DFT results

[r²SCANh] orthorhombic CuCdVO4 (space group Cmcm), point defect Vac_O^0: net magnetic moment of the vacancy supercell relative to the pristine supercell = 0.00 Bohr magnetons
[r²SCAN+rVV10] monoclinic TiV (space group P2_1/m): density ρ = 5.22 g cm⁻³, E_hull (compound itself excluded from the hull) = 50 meV atom⁻¹, atomization energy per atom = 4.88 eV/atom, DOS at E_F = 1.08 per eV per atom
[the study of a defect (r²SCAN, against HSE06's band edges)] tetragonal ordered Mg0.5Cd0.5S (space group P-4m2), point defect Cu_Cd: defect formation energy E_f (E_F at midgap, most favorable chemical potentials) = 0.84 eV
[r²SCAN+rVV10] tetragonal KZnAs (space group P4/nmm): density ρ = 4.20 g cm⁻³, E_hull (compound itself excluded from the hull) = 29 meV atom⁻¹, atomization energy per atom = 2.45 eV/atom
[r2SCAN] orthorhombic InF3 (space group Cmcm): atomic volume = 18 Å^3/atom [observed: InF3 (R-3c): volume 15.19 Å³/atom (diffraction)]
[r2SCAN] cubic AgCr2Te4 (space group Fd-3m): magnetic moment = 0.8 μB per atom
[r2SCAN] Mg3Al4Ir(HPO4)4(PO4)4·8H2O (space group P1): modulus of elasticity in shear = 28 GPa, E-modulus = 68 GPa
[r²SCAN+rVV10] TiTeSe (space group P21/m): magnetic moment = 0.0 μB per atom
[r2SCAN] tetragonal Ru2WSi (space group I4/mmm), (1 0 1) facet: work function = 5.2 eV
[HSEsol] monoclinic Be8Si8Sb15N (space group C2): atomic volume = 22 Å^3/atom
[r2SCAN] BaLaCuS3 (space group Cmcm): incompressibility = 50 GPa
[r2SCAN] cubic Ca3GaO (space group Pm-3m): max. atomic moment = 0.22 Bohr magnetons, J_s = 0.00 T, magnitude of the spin polarisation P at the Fermi energy = 0.00 %, energy by which FM order is favored over the best competing order = -12.4 meV per magnetic atom
[r2SCAN] orthorhombic Ag2GeO3 (space group P2_12_12_1): modulus of elasticity in shear = 17 GPa, E-modulus = 49 GPa
[HSE06] trigonal AuAl35N36 (space group P3m1): theoretical VBM–CBM gap = 0.0 eV
[a hybrid's calculation of manganese's light (HSE06 ΔSCF on r²SCAN+U's structure, scaled to measurement)] (H3O)MgZr2(HSO4)(SO4)5·3H2O (space group P1): Mn²⁺ photoluminescence (PL) energy = 1.935 eV
[r2SCAN] Zr3Zn3N (space group Fd-3m), (111) surface: r²SCAN adsorption energy E_ads of molecularly adsorbed H2 = -0.39 eV